Calculated properties

ωB97M-V//PBE0-D3(BJ) gives the gas-phase reaction Ge(hmds)2 + NH3 → Ge(NH2)(hmds) + SiMe3(NHSiMe3) (hmds: bis(trimethylsilyl)amido) (remark: not checked against measurements; the barrier from the reactants' complex may be much higher) an apparent enthalpy barrier of the single step at 298 K, relative to infinitely separated reactants of 33.6 kJ/mol, a Gibbs free energy of activation at 298 K and 1 bar (one step, relative to separated reactants) of 82 kJ/mol, a Gibbs free energy of activation at 500 K and 1 bar (one step, relative to separated reactants) of 115 kJ/mol and a Gibbs free energy of activation at 700 K and 1 bar (one step, relative to separated reactants) of 147 kJ/mol.

rev-vdW-DF2 gives the band of the N-H stretch of hydrogen-bonded NH2 bonded to two Si (the lower in wavenumber of 2 such; one mode per cell) at the reacting site before the step N-MoF5* + N2H4 → N-MoF4(NHNH2)* + HF (earlier: MoF6 binds at N-H and loses F as HF; one surface proton had also moved) on β-Si3N4(0001) with 6.0 NH2 and 6.0 NH per nm² (1.5 nm² cell) (remark: not checked against measurements) an IIR per cell (E ⊥ surface) of 4.1 km/mol.

DFT (PBEsol) gives CrB-type YGe (space group Cmcm) (axis convention c < a < b) a unit-cell parameter a of 4.245 angstrom, a length of lattice vector b of 10.614 angstrom and a cell length c of 3.911 angstrom. Experiment gives it a = 4.262, b = 10.694, c = 3.941 Å (powder, diffraction, on the paper's own axes).

r²SCAN+rVV10 predicts that Rh3 adsorbed on clean wurtzite ZnO(10-10) (lowest-energy geometry found, no chemical reaction with the support) (remark: this method missed its lab check; rests on an intact structure that is metastable against reacting with the surface) has a single-atom removal energy, referenced to an isolated adatom on the surface of 1.87 eV.

r²SCAN+rVV10 gives the reaction O-H* + RuCpEt(CO)2 → O-RuEt(CO)2* + CpH (RuCpEt(CO)2 = dicarbonyl(cyclopentadienyl)(ethyl)ruthenium) on methylated amorphous SiO2 as a model for SiOCH, with 2.8 Si–CH3 nm⁻² and 1.4 OH nm⁻² (simulation cell cross-section 1.45 nm²) (remark: not checked against measurements; one patch of a glass that a learned potential made; the slab may have a lower form) a reaction energy to the adsorbed products, relative to the separated reactants of 0.19 eV, an overall energy change of reaction from isolated reactants to isolated products of 1.24 eV and an E_des of the gaseous product of 1.05 eV.

harmonic transition-state theory on r²SCAN+rVV10//rev-vdW-DF2 predicts that the surface reaction Al(Me-amd)I2(ads) → Al(Me-amd)I(ads) + I(ads) on CoAl(110) with Al/Co termination (Me-amd: N,N'-dimethylacetamidinate) (remark: the same calculation in rev-vdW-DF2 missed its lab check on barriers; the slab's lower magnetic state isn't used) has a log10 of the reactive uptake coefficient per gas-surface collision at T = 300 °C of 0.0.

scalar-relativistic r²SCAN gives the Mg–Ca pair (neutral atoms, isolated) (lowest-lying electronic state obtained) an energy of the highest occupied orbital at an internuclear distance of 0.125 Å of -3.39 eV, an energy of the highest occupied orbital at an internuclear distance of 0.15 Å of -3.30 eV, an energy of the highest occupied orbital at an internuclear distance of 0.2 Å of -2.15 eV, an energy of the highest occupied orbital at an internuclear distance of 0.25 Å of -4.65 eV, an energy of the highest occupied orbital at an internuclear distance of 0.3 Å of -5.80 eV and an energy of the highest occupied orbital at an internuclear distance of 0.35 Å of -5.94 eV.

r2SCAN meta-GGA gives O_i defect in an MIM stack, Pt(111)/a-ZrO2/Pt(111) (interface 1, 3.7 Å on the electrode side, density per area 9.9×10¹³ cm⁻²) (remark: one site in one model; only its sign was checked against measurements) a ΔΦB,n (> 0 when the effective work function increases) of -0.11 eV.

r²SCAN+rVV10 predicts that PH3 on a (2×1)-O overlayer at threefold hollows on Mo(110), θ_O = 1/2 ML (associative (non-dissociative) adsorption at 0.89 nm⁻²) has a closest bonding distance of adsorbate P to surface Mo of 2.50 angstrom and a largest-magnitude change in P-H bond length on adsorption (signed) of -0.010 angstrom.

r2SCAN meta-GGA predicts that an In atom (with a share of the trapped electrons; neighbours O at 2.16, 2.17 and 2.25 Å; nearest metal In at 2.93 Å; 4.36 Å from the defect) at interstitial H (charge -1; as a hydroxyl; nearest metals Zn at 2.5 Å, In at 2.6 Å, In at 2.7 Å, Zn at 2.8 Å and In at 2.8 Å) in amorphous In-Zn mixed oxide with a molar In-to-Zn ratio of 1:1 (remark: such values missed their lab check, which had only other elements; a learned potential made the glass; it may ionize in a larger cell; metals trap two of the electrons, and in HSE06 such forms are almost never as stable as charge +1; includes a lasting rearrangement of the glass) has a quadrupole coupling constant C_Q of ¹¹⁵In of 231 MHz and an EFG tensor asymmetry of 0.61.

HSE06 hybrid DFT predicts that an oxygen vacancy in a stack of a-Al2O3 between two TiN(001) electrodes (in amorphous Al2O3, 3.8 Å from the outermost electrode layer at interface 1, site with 3 Al nearest neighbours, areal density 8.6×10¹³ cm⁻²) (remark: one site in one model; includes a wider rearrangement of the stack; another form of the defect shifts it differently; only its sign was checked against measurements) has a ΔΦB,n (> 0 when the effective work function increases) of 1.03 eV.

r²SCAN + harmonic transition-state theory gives He_i diffusion in cubic RuAl (space group Pm-3m) (remark: not checked against measurements; the barrier differs much at the rougher settings that chose the path; most of the impurity would be trapped at vacancies, so a measured diffusivity would be lower) a log₁₀ D (D in m²/s) at 100 °C of -11.8, a log₁₀ D (D in m²/s) at 400 °C of -9.3, a log₁₀ D (D in m²/s) at 800 °C of -8.2, an activation energy for diffusion from the Arrhenius slope at 400 °C of 0.40 eV and a log₁₀ of the diffusivity prefactor in m²/s at 400 °C of -6.3.

r²SCAN molecular dynamics gives the recoil ejection of N from the surface of bare GaN(10-10) (kick 50° from the outward normal at a random open azimuth to the N atom, which has 3 N-Ga bonds to the surface and is outermost, 0.99 nm² cell at 0 K, one trajectory after a recoil of 8.592 eV) a maximum attractive force on the departing N atom of 3.56 eV/Å, a height gained by the nitrogen atom at the force maximum of 1.02 angstrom, a polar angle of the outgoing velocity as the N comes free of 58 °, a tangential kinetic energy of the nitrogen atom as it breaks free of the surface of 1.00 eV, a slab KE as N clears the surface of 0.63 eV and a max atomic displacement (slab atoms, at the time of N escape) of 0.46 angstrom.

HSE06 (partly with r²SCAN force constants) + T-matrix and Boltzmann transport predicts that the Ge_Al defect in corundum (Al2O3) (-1 charge state, 1 × 10²⁰ defects per cm³, excluding scattering by free carriers, isotropic average) (remark: the same calculation in r2SCAN missed its lab check on dopants that give free carriers) has a phonon thermal conductivity at 300 K with the defect's mass mismatch but unchanged force constants of 32.4 W m-1 K-1.

transition-state theory on optB88-vdW//r²SCAN+rVV10 gives methoxo(methyl)bis(methylcyclopentadienyl)hafnium adsorbed on a full inhibitor layer of ethanol (bound by EtOH → C2H5O* + ½ H2; 5.7 per nm²) on clean Ru(0001) (simulation cell cross-section 1.57 nm²) (remark: not checked against measurements; with estimated vibrations) a decadic logarithm of the molecular desorption rate constant in s⁻¹ at 150 °C of 10.1, a decadic logarithm of the molecular desorption rate constant in s⁻¹ at 250 °C of 11.8 and a decadic logarithm of the molecular desorption rate constant in s⁻¹ at 350 °C of 12.9.

r²SCAN+rVV10 predicts that a rearranged configuration of a-InGaZnO4 with surface OH after HF adsorption at 3.4 molecules/nm² (1.16 nm^2 surface supercell) (remark: a rebuilt layer, which a real surface needn't reach; from a provisional projection; one patch of a glass that a learned potential made) has a mean ICOHP of the intact back bonds to Ga, In, Zn before the modification (surface O bonded to 1 H of the added atoms) of -4.85 eV and a mean ICOHP of the intact back bonds to Ga, In, Zn after the modification (surface O bonded to 1 H of the added atoms) of -3.79 eV.

r²SCAN+rVV10 gives one triplet O2 molecule in amorphous SiN:H network in which H makes up 20% of the atoms (Si44N62H26 cell) (TS, bottleneck of a single cell, ring of 7 Si + 7 N, center 1.92 Å from nearest unperturbed host atom, min. contact O–H 2.18 Å) (remark: the glass is a bond-switching model; the search can miss sites where the gas takes an electron or reacts; for the intact gas, which may also react with the glass; the gas is partly an ion, which semilocal DFT favours) a molecular Bader charge of -0.32 e, a molecular spin moment ratio μ_mol/μ_free of 0.84, a length of the intramolecular bond (r_intra) of 1.258 angstrom, a greatest distance moved by any atom of the glass of 0.75 angstrom and a glass strain energy of 0.98 eV.

r2SCAN meta-GGA gives Ge on Si's site next to interstitial H in 4H-SiC (space group P63mc) (4H polytype, charge +1, on the Si site with 4 C at 1.89 to 1.90 Å) an average Bader charge of 2 C atoms 3.4 Å from the defect center of -2.77 e, an average Bader charge of 2 Si atoms 3.9 Å from the defect center of 2.77 e, a Bader charge of one Si atom 4.0 Å from the defect center of 2.76 e and a Bader charge of one Si atom 4.4 Å from the defect center of 2.77 e.

optB88-vdW//rev-vdW-DF2 predicts that the reaction Al(N(CH3)2)2(MeCp)* → Al(N(CH3)2)2* + (MeCp)* on Al/Sc-terminated Al3Sc(111) (remark: this method puts whole depositions too far uphill) has a reaction energy at infinite separation of the adsorbed species of -0.72 eV.

r2SCAN meta-GGA gives polar orthorhombic (Pca21) ZrO2 with La on 3.12% of the cation sites and Ta on 3.12% of the cation sites (cell and ions relaxed to zero stress, single Zr30LaTaO64 SQS cell, single-domain state, 1 along the long axis, 3 along P measured from the fluorite phase) (remark: not checked against measurements) a piezoelectric tensor component e33 of -1.63 C/m², a piezoelectric tensor component e31 of -2.25 C/m², a piezoelectric tensor component e32 of -1.90 C/m², a piezoelectric tensor component e15 of -0.33 C/m² and a piezoelectric tensor component e24 of 0.77 C/m².

transition-state theory on r²SCAN+rVV10 predicts that the reaction Ru(EtCp)2 → C14H17Ru* + H* (by C-H scission; Ru(EtCp)2 = bis(ethylcyclopentadienyl)ruthenium) at a full inhibitor layer of aniline (bound by aniline → C6H6N* + ½ H2; 3.4 per nm²) on bare WC(0001), ending in W (0.88 nm² cell, gas at 10 Pa) (remark: not checked against measurements; an unconfirmed saddle; other bonds change too; with estimated vibrations) has a log10(k_rev/s⁻¹) at 250 °C of 7.3 and a log10 of the probability of reaction per gas-surface collision at 250 °C of -7.5.

ωB97M-V//r²SCAN+rVV10 gives the reaction C5H13O3Si* + H2O → C5H14O3Si + OH* at a full inhibitor layer of trimethoxy(propyl)silane (bound by Si(nPr)(OMe)3 + H* → SiC5H13O2* + CH4O; 2.0 per nm²) on non-crystalline TiO2 with 4.1 surface OH groups per square nanometer (simulation cell cross-section 1.46 nm²) (remark: r2SCAN+rVV10 missed its lab check on layers' densities and losses; one patch of a glass that a learned potential made; the reference surface relaxed to a lower form) a ΔE‡ (from the adsorbed state) of 1.41 eV, an apparent activation energy relative to the separated reactants of 0.52 eV, a reaction energy to the adsorbed products, relative to the separated reactants of 0.16 eV, an overall energy change of reaction from isolated reactants to isolated products of 1.54 eV and an E_des of the gaseous product of 1.37 eV.

r²SCAN + SOC predicts that RhSe2 (space group Pnma) (r2SCAN structure, axes b < c < a) (remark: it has a gap, or nearly one, in some functional, so may be no metal) has a specific Sharvin conductance, (111) plane of 0.0484 ×10¹⁵ S/m².

r²SCAN+rVV10 predicts that few-layer MoSe2 (N = 3) in the AbA CaC AbA configuration (stacking order: bottom → top, anions: uppercase) (remark: not checked against measurements) has a change in average atomic-site electrostatic potential from layer 1 to layer 2 (numbered from the bottom up) of 54.2 mV, an interlayer electron transfer from layer 1 up to layer 2 of -1.60 ×10¹² cm⁻², a change in average atomic-site electrostatic potential from layer 2 to layer 3 (numbered from the bottom up) of -54.2 mV and an interlayer electron transfer from layer 2 up to layer 3 of 1.60 ×10¹² cm⁻².

rev-vdW-DF2 on r²SCAN+rVV10 geometries gives one He atom on free-standing graphene with a six-atom hole (one ring) whose 6 rim atoms are replaced by O (remark: r2SCAN+rVV10 missed its lab check on the few such cases measured) an E_ads (physisorption, negative = bound) of -0.026 eV.

r²SCAN on r²SCAN+rVV10 geometries gives a Si atom (in C3H9Si; bonded to 3 C, and to O of the surface) of the adsorbed product of the step O-H* + SiMe3(NMe2) → O-SiMe3* + HNMe2 on hydroxylated β-Ga2O3(010) surface with 5.8 terminal and 5.8 bridging OH groups per nm² (coverage 0.73 × 10¹⁴ cm⁻²) (remark: the product may have lower forms) a Bader effective charge of silicon in the ground state of 2.90 e, a Bader charge of Si with the core hole (hole charge included) of 2.21 e and a screening electrons gained by the adsorbate with the core hole (Bader count, which overstates charge transfer) of 0.23.

HSE06 on r²SCAN+rVV10 geometries gives a free-standing (001) film of 6 cation layers cut from monoclinic (P21/c) HfO2 (with 3 H2O taken up on each face per 26 Å² cell) (remark: not checked against measurements) an excess energy over the bulk monoclinic (P21/c) polymorph and free H2O molecules at 0 K of -81.4 meV per cation.

PBE0-D3(BJ)//ωB97X-D3(BJ) gives dissociative electron ionisation of an isolated IrOBr2 molecule giving neutral IrBr2, O⁺ and 2 outgoing electrons (remark: not checked against measurements) an Eth (thermochemical, 0 K) of 18.10 eV.

HSE06 on r²SCAN+rVV10 geometries gives the 180° domain wall on (100) in tetragonal PbTi0.833Hf0.167O3 (one random arrangement of 180 sites) (remark: not checked against measurements) a domain wall formation energy (DWE) of 175 mJ/m².

DFT-LDA predicts that wurtzite AlN with O on 6.25% of the anion sites and compensating vacancies on 2.08% of the cation sites ((0001) film at +3% biaxial strain, Al47N45O3 cell) (remark: the same calculation in r2SCAN+rVV10 missed its lab check) has an electronic dielectric constant in the basal plane of 4.43 and a high-frequency dielectric constant parallel to the c axis of 4.58.

PBE0-D3(BJ) predicts that gaseous Co(iPr-dad)2 (iPr-dad: 1,4-diisopropyl-1,4-diazabutadiene) has a shortest center-to-ligand Co-N bond length of 1.976 angstrom, a longest Co–N distance, centre to ligand of 1.982 angstrom, an IAO partial charge of the central Co atom of 1.17 e and a Bader atomic charge at the Co centre of 1.18 e.

ωB97M-V//ωB97X-D3(BJ) predicts that gaseous RhF3 (name: rhodium trifluoride) has a Rh 4d character of the orbital vacated on vertical ionization of 76 %, a F 2p character of the orbital vacated on vertical ionization of 13 %, a Rh 5s character of the orbital vacated on vertical ionization of 9 % and a r_rms of the orbital vacated on vertical ionisation of 1.1 angstrom.